Cs2GeS4 (C2/m): theory against experiment

Volume
- calculated, r²SCAN+rVV10: 31.73 Å³/atom
- experiment: 32.09 Å³/atom (293 K, diffraction)